Simulation summary

Compound	Symmetry	System	Functional	Remark	Result	lab value
hafnium dioxide	C2/m, monoclinic	-	DFT-PBEsol	-	ρ 8.172 g cm⁻³; average distance from each atom to its closest neighbor 1.984 angstrom; lattice parameter along the a axis 13.06 angstrom; b-axis lattice constant 3.946 angstrom; cell parameter along the c axis 6.946 angstrom; lattice parameter β (conventional cell) 107.1 degrees	HfO2 (phase not stated): density 10.01 g/cm³
Sr2TiRuO6	I4/m	-1.5% uniaxial strain along [001]	DFT-PBE	-	N(E) within ~0.2 eV of EF 0.261 states/eV per atom; spin polarization near the Fermi level -58.61 %; maximum local spin moment 1.273 Bohr magnetons	-
cubic BaTiO3	Pm-3m	at 4 GPa, started as Imma	DFT (LDA)	-	B0 216 GPa	BaTiO3 (cubic perovskite, Pm-3m) at ambient pressure: bulk modulus 200 GPa
ZrNiSi2	Pmc2_1, orthorhombic	(100) biaxial strain, ε = +1%	DFT-PBEsol	-	N(E) within ~0.2 eV of EF 0.567 states/eV per atom; strain energy per atom 2.785 meV per atom; avg. in-plane stress (+ = tension) 3.022 GPa	-
thallium bismuth disulfide	R-3m, rhombohedral	2 GPa	BLYP	-	atomic volume 28.7 A^3/atom	TlBiS2 (R-3m) at ambient pressure: volume 26.59 Å³/atom (295 K, diffraction)
inverse perovskite barium lithium hydride	-	-	PBE0@PBE	-	calculated lowest direct bandgap 4.264 eV	-
Cd3Zn3TeS2Se3	P31m, trigonal	-	DFT (LDA)	-	formation energy -0.55 eV atom⁻¹	-
ScPb2NbO6	Pmm2	+1.6% uniaxial strain along [010], other dimensions held	TPSS	-	strain energy per atom 2.009 meV per atom; uniaxial tensile stress (negative in compression) 3.445 GPa	-
WTiO4	P-421m	-	DFT-PBEsol	-	atomic volume 10.8 A^3/atom	-
Bi2RuFeO6	R3	-	PET-OMat-S (machine-learned potential)	without LO-TO splitting	ω_max(Γ) 609 cm^-1	-
NbWTi2O8	P2/m, monoclinic	(010) biaxial strain, ε = +1%	DFT-PBEsol	-	atomic volume 11.0 A^3/atom	-
Y3Ni6Si2	Im-3m, cubic	-1.2% uniaxial deformation along [111]	DFT-PBE	-	strain energy per atom 1.503 meV per atom	-